Br3Sb in P-1, triclinic, external pressure of 4 GPa by HSE06+D3(BJ) -> mean atomic volume 28 Å3/atom [experimental value: Br3Sb (P212121) at ambient pressure: volume = 34.39 Å³/atom (diffraction)]
CrB-type YGe in Cmcm, -1.2% uniaxial strain along [100] by DFT (PBEsol) -> mean atomic volume 22 Å3/atom
Al6N5P in P31m, trigonal, ε_biax = -2.4% in the (0001) plane by r2SCAN meta-GGA -> lattice constant a 5.462 Å, length of lattice vector c 5.226 Å, ρ_calc 3.233 g/cc, mean distance to the closest neighbouring atom 1.908 Å, shortest Al nearest-neighbour distance 1.847 Å, first-shell Al bond distance (max.) 1.937 Å
Hf4GaSi in I422 by DFT (PBEsol) -> heat of formation -0.6 eV/atom